sulvanite-type Cu3VSe4: calculated and measured properties

Lattice constant a: calculated: DFT-PBEsol 5.518 Å; DFT-PBE 5.648 Å; DFT (r2SCAN) 5.585 Å | expt.: 5.571 Å (295 K, combined Rietveld refinement of X-ray and neutron powder diffraction); 5.564 Å (X-ray diffraction); 5.569 Å (sulvanite type)
Lattice thermal conductivity at 300 K: calculated: DFT-PBEsol 7.328 W/(m K); Boltzmann equation in r²SCAN+rVV10 7.8 W/(m K); Boltzmann equation in r²SCAN 7.08 W/(m K); PET-OMAD-S (machine-learned potential) 7.307 W/(m K); Boltzmann equation in the hybrid HSE06, by the Boltzmann equation in HSE06 5.4 W/(m K); DFT (r2SCAN) 7.1 W/(m K) | expt.: 3.7 W/(m K) (thermal conductivity, polycrystal, 323 K); 7.07 W/(m K) (thermal conductivity, polycrystal, 99% dense, 323 K, less the electrons' part, laser flash with Dulong-Petit heat capacity); 5.79 W/(m K) (thermal conductivity, 295 K, home-made apparatus)